crystal  space group  system  theory  remark  result  measured
Pb₄Mn  Fmmm  -2% biaxial strain parallel to (001)  GGA-PBEsol  not the ground state  largest on-site spin moment 3.289 μ_B; E_strain 8.347 meV atom⁻¹; average in-plane normal stress (+ tensile, − compressive) -2.297 GPa  -
InAu₃  Pmmn  [010]–[100] shear strain: +2.25%  GGA-PBEsol  -  DOS within ~0.2 eV of EF 0.304 states/eV per atom; E_strain 1.112 meV atom⁻¹; stress in shear 0.772 GPa  -
SnPb₃Se₃Te  Amm2  -  r2SCAN+rVV10  doubtful: it includes the strain energy of another functional's geometry  heat of formation -0.56 eV/atom  -
Al₆Zn₆Y₂La  Fmmm  -  r2SCAN meta-GGA  -  Debye temperature derived from elastic moduli 400.9 K  -
caesium tellurate  I4/mmm  -  SevenNet-0 (machine-learned potential)  doubtful: it relaxed to a cell whose proportions differ from the given one's by over 8%  mean atomic volume 21.0 A^3/atom  -
WNb₆TaC₄  P3m1  -0.5% biaxial strain parallel to (0001)  r2SCAN-L  -  DOS within ~0.4 eV of EF 0.413 states/eV per atom  -
Al₂In₃P₃Sb₂  Imm2  -  PET-OMat-S (machine-learned potential)  -  lowest Γ-point phonon frequency excluding acoustic modes (imaginary reported as negative) 42.25 cm-1  -
AlAg₂Ni₃  C2/m  -  HSE06 hybrid DFT  -  calculated band gap Eg 0.00 eV  -
tin monoarsenide  C2/m  -  r2SCAN+rVV10  -  mean atomic volume 27.9 A^3/atom  -
Be2HgSSe2  Cmc21  -  optB88-vdW  -  calculated band gap Eg 1.91 eV  -
Sr2Os4GeP3  Amm2  -  r2SCAN+rVV10  -  DOS within ~0.2 eV of EF 0.378 states/eV per atom  -
SnIn₂Ni₄Sb  Pm  -  MACE-MPA-0 (machine-learned potential)  -  heat of formation -0.15 eV/atom  -
Sc₃SbTe₂  C2/m  C2/m configuration  PET-OMat-S (machine-learned potential)  -  mean atomic volume 25.7 A^3/atom  -
CuPdRh₆  C2/m  ordered C2/m structure with 50% unlike-atom pairs  r2SCAN meta-GGA  -  lattice parameter a 8.472 Å; unit-cell parameter b 3.796 Å; lattice constant c 7.576 Å; density ρ 11.99 g/cm3; mean nearest-neighbour (NN) spacing 2.644 Å  -
Al₃Ga₂PdZn₃  P-62m  -  PET-MAD-S 1.6 (machine-learned potential)  -  heat of formation -0.13 eV/atom  -
iron platinum  Pm-3m  -  MEAM (force field)  not the ground state  mean atomic volume 13.0 A^3/atom  FePt (P4/mmm): volume = 13.70 Å³/atom (diffraction)
Cu₂Nb₅  I4/mmm  -  DFT-LDA  -  calculated band gap Eg 0.00 eV  -
PdCo₂Fe₂Ni₂  Pm  ordered Pm structure with 42% unlike-atom pairs  r2SCAN meta-GGA  doubtful: it includes the strain energy of another functional's geometry  heat of formation 0.05 eV/atom  -
LiLuS2  R-3m  -1.5% biaxial strain in the (0001) plane  PET-OMat-S (machine-learned potential)  -  E_strain 4.102 meV atom⁻¹; average in-plane normal stress (+ tensile, − compressive) -2.285 GPa  -
VTiO₄  Pmc2₁  at the lattice parameters of NbVO₄  GGA-PBEsol  -  magnetization M 0.17 μB/atom  -
ZrSeTe  P2₁/m  P = 8 GPa  r2SCAN+rVV10  -  DOS within ~0.2 eV of EF 0.220 states/eV per atom  -
double perovskite WCdBa₂O₆  Fm-3m  -  GGA-PBEsol  -  lattice parameter a 8.334 Å; density ρ 7.653 g/cm3; mean nearest-neighbour (NN) spacing 2.160 Å; distance from tungsten to the closest atom in its first coordination shell 1.922 Å; first-shell W bond distance (max.) 1.922 Å  -
Zn₃Cd₂MgTe₆  P3m1  -  GGA-PBEsol  -  harmonic average of the effective mass of holes over crystal directions 0.234 m_0  -
AlFeMn₂  Fm-3m  -  TM  not the ground state  heat of formation -0.12 eV/atom  -